First-principles data

Formula  Space group  System  lab value  Method  Remark  Result
trigonal SrZn2Sb2  #164  (10-13) slab  -  r2SCAN+rVV10  -  surface formation energy 0.61 J/m²
Hf3Sn  I4/mmm  interstitial He  -  DFT (r2SCAN)  -  E_bind (single He interstitial) -3.50 eV; lattice volume expansion due to a single helium interstitial 7.5 Å^3; change in total magnetic moment of the cell on adding one He atom 0.00 Bohr magnetons
diaspore (aluminium oxide hydroxide)  -  -  shear modulus 117.2 GPa (by Brillouin spectroscopy, on a single crystal)  r2SCAN+rVV10  -  modulus of rigidity 124 GPa; Young's modulus E 296 GPa
orthorhombic LaTeI  #59  (013) slab  -  DFT (r2SCAN)  -  surface formation energy 0.12 J/m²
cubic LiGdCu4  #216  H in an interstitial position (H(i))  -  DFT (r2SCAN)  -  E_bind (single H interstitial) 0.15 eV; lattice volume expansion due to a single hydrogen interstitial 3.4 Å^3
spinel copper thiochromite  -  (210) slab  -  DFT (r2SCAN)  -  surface formation energy 0.93 J/m²
tetragonal Mg2Au3  #139  -  -  DFT (r2SCAN)  -  atomic volume 17.5 Å³ per atom
orthorhombic Sc2ZnN  #63  -  -  DFT (r2SCAN)  -  magnetization M 0.00 μ_B/atom
monoclinic Mg7Cd16ZnSe16S8  #6  -  -  HSEsol  -  magnetization M 0.00 μ_B/atom
orthorhombic TiMnGe2  #55  -  -  DFT (r2SCAN)  -  atomic volume 14.8 Å³ per atom
monoclinic Cu2TiSe3  #12  -  -  DFT (r2SCAN)  -  formation energy per atom -0.76 eV atom⁻¹
tetragonal AgCd2AlO4  #121  (101) slab, same orientation, cut at a different position  -  DFT (r2SCAN)  may be polar  surface formation energy 1.18 J/m²